Crystal, Symmetry, Theory, Remark, Result, experiment
Pb7GdTh8SeCl47, "P1, No. 1", r2SCAN+rVV10, the magnetic order is undecided, maximum on-site magnetic moment 6.96 μB; magnetisation μ0M 0.05 T; energy by which FM order is favored over the best competing order 0.0 meV per magnetic atom, -
FeNi2Zn, Pmma, r2SCAN, -, maximum on-site magnetic moment 3.14 μB; magnetisation μ0M 1.04 T; modulus of the electron spin polarization P(EF) 36 %; energy by which FM order is favored over the best competing order 12 meV per magnetic atom, -
Ti5MnC6, C2/m, r2SCAN, -, maximum on-site magnetic moment 2.44 μB; magnetisation μ0M 0.00 T; modulus of the electron spin polarization P(EF) 0.00 %; energy by which FM order is favored over the best competing order -29 meV per magnetic atom, -
Co21AuAl17Te2, "I4mm, No. 107", r2SCAN, the magnetic order is undecided, maximum on-site magnetic moment 2.26 μB; magnetisation μ0M 0.20 T; modulus of the electron spin polarization P(EF) 1 %; energy by which FM order is favored over the best competing order 2 meV per magnetic atom, -
orthorhombic LaCrO3, -, r2SCAN+U, -, maximum on-site magnetic moment 2.37 μB; magnetisation μ0M 0.00 T; energy by which FM order is favored over the best competing order -63 meV per magnetic atom, "ordered moment = 2.8 μB (perovskite, for Cr)"
MnFeCo3Si, "P3m1, No. 156", r2SCAN, -, maximum on-site magnetic moment 3.22 μB; magnetisation μ0M 1.75 T; modulus of the electron spin polarization P(EF) 100 %; energy by which FM order is favored over the best competing order 131 meV per magnetic atom, -
Gd8Si4O19, "P21, No. 4", r2SCAN, the magnetic order is undecided, maximum on-site magnetic moment 6.88 μB; magnetisation μ0M 0.00 T; energy by which FM order is favored over the best competing order -2 meV per magnetic atom, -
Cr3N4, "P-6m2, No. 187", r2SCAN, -, maximum on-site magnetic moment 1.83 μB; magnetisation μ0M 0.00 T; modulus of the electron spin polarization P(EF) 0.00 %; energy by which FM order is favored over the best competing order -26 meV per magnetic atom, -
PbZn6Pd7F42, P1, r2SCAN0, the magnetic order is undecided, maximum on-site magnetic moment 1.47 μB; magnetisation μ0M 0.03 T, -
CeB, "Cmcm, No. 63", r2SCAN, -, maximum on-site magnetic moment 0.88 μB; magnetisation μ0M 0.00 T; modulus of the electron spin polarization P(EF) 0.00 %; energy by which FM order is favored over the best competing order -21 meV per magnetic atom, -
Al2Mo2O8(AsO4), "C2/c, No. 15", r2SCAN+U, the magnetic order is undecided, maximum on-site magnetic moment 0.19 μB; magnetisation μ0M 0.04 T; energy by which FM order is favored over the best competing order 0.0 meV per magnetic atom, -
Tc33Ni9Pd22, P-6m2, r2SCAN, the magnetic order is undecided, maximum on-site magnetic moment 0.31 μB; magnetisation μ0M 0.04 T; modulus of the electron spin polarization P(EF) 6 %; energy by which FM order is favored over the best competing order 0.0 meV per magnetic atom, -
Al2V4O9, P321, r2SCAN, the magnetic order is undecided, maximum on-site magnetic moment 1.50 μB; magnetisation μ0M 0.00 T, -
La2Co9Si, "Immm, No. 71", r2SCAN, -, maximum on-site magnetic moment 1.85 μB; magnetisation μ0M 0.93 T; modulus of the electron spin polarization P(EF) 60 %; energy by which FM order is favored over the best competing order 18 meV per magnetic atom, -
Ba4InC6H4, P-3m1, r2SCAN+rVV10, the magnetic order is undecided, maximum on-site magnetic moment 0.15 μB; magnetisation μ0M 0.02 T; modulus of the electron spin polarization P(EF) 27 %; energy by which FM order is favored over the best competing order 0.0 meV per magnetic atom, -
LaMoO4, "C2/c, No. 15", r2SCAN+U, -, maximum on-site magnetic moment 0.48 μB; magnetisation μ0M 0.00 T; energy by which FM order is favored over the best competing order -2 meV per magnetic atom, -
Cr3Sb5O16, "C2/c, No. 15", r2SCAN+U, -, maximum on-site magnetic moment 2.44 μB; magnetisation μ0M 0.00 T; energy by which FM order is favored over the best competing order -8 meV per magnetic atom, -
CsCa3O, "Amm2, No. 38", r2SCAN, -, maximum on-site magnetic moment 0.06 μB; magnetisation μ0M 0.00 T; modulus of the electron spin polarization P(EF) 0.00 %, -
KMnS2, "Pnma, No. 62", r2SCANh, -, maximum on-site magnetic moment 3.70 μB; magnetisation μ0M 0.00 T; energy by which FM order is favored over the best competing order -68 meV per magnetic atom, -
Sm2MnAlO6, "P21/c, No. 14", r2SCAN+U, 4f moments left out, maximum on-site magnetic moment 3.32 μB; magnetisation μ0M 0.00 T; energy by which FM order is favored over the best competing order -2 meV per magnetic atom, -
NaCa6GdF16, Cm, r2SCAN, the magnetic order is undecided, maximum on-site magnetic moment 6.75 μB, -
ZnV7O17, P2, r2SCAN+U, the magnetic order is undecided, maximum on-site magnetic moment 0.67 μB; magnetisation μ0M 0.09 T; energy by which FM order is favored over the best competing order -1 meV per magnetic atom, -
Fe4GeAs3Te4, P1, r2SCAN, -, maximum on-site magnetic moment 0.93 μB; magnetisation μ0M 0.05 T; modulus of the electron spin polarization P(EF) 1 %; energy by which FM order is favored over the best competing order -28 meV per magnetic atom, -
Cu15O16, "C2/m, No. 12", r2SCAN, -, maximum on-site magnetic moment 0.58 μB; magnetisation μ0M 0.01 T; modulus of the electron spin polarization P(EF) 34 %, -
Ti7Cl16, "P21/c, No. 14", r2SCAN+U, -, maximum on-site magnetic moment 1.56 μB; magnetisation μ0M 0.00 T, -
CrNbO4, "I41md, No. 109", HSE06, the magnetic order is undecided, maximum on-site magnetic moment 2.44 μB; magnetisation μ0M 0.00 T; energy by which FM order is favored over the best competing order -1 meV per magnetic atom, -
ilmenite NiTiO3, "R-3, No. 148", r2SCAN+U, -, maximum on-site magnetic moment 1.69 μB; magnetisation μ0M 0.00 T; energy by which FM order is favored over the best competing order -2 meV per magnetic atom, "ordered moment = 2.2 μB (trigonal, for Ni, 4.2 K), saturation moment per atom = 0.446 μB (in a saturating field, 1.5 K, pulsed-field magnetisation)"
Sr3VO5, "P4/ncc, No. 130", r2SCAN, the magnetic order is undecided, maximum on-site magnetic moment 0.71 μB; magnetisation μ0M 0.08 T; energy by which FM order is favored over the best competing order 0.0 meV per magnetic atom, -
KMoO3, Cmmm, r2SCAN, the magnetic order is undecided, maximum on-site magnetic moment 0.36 μB; magnetisation μ0M 0.00 T; modulus of the electron spin polarization P(EF) 0.00 %; energy by which FM order is favored over the best competing order -2 meV per magnetic atom, -
MoCrAl3Si, C2, r2SCAN, -, maximum on-site magnetic moment 2.56 μB; energy by which FM order is favored over the best competing order -43.1 meV per magnetic atom, -
Y23Fe8SbO48, "P1, No. 1", r2SCANh, the magnetic order is undecided, maximum on-site magnetic moment 3.73 μB; magnetisation μ0M 0.33 T, -
FeNi2Ir2, "R-3m, No. 166", r2SCAN, the magnetic order is undecided, maximum on-site magnetic moment 3.09 μB; magnetisation μ0M 0.85 T; modulus of the electron spin polarization P(EF) 36 %; energy by which FM order is favored over the best competing order 0.0 meV per magnetic atom, -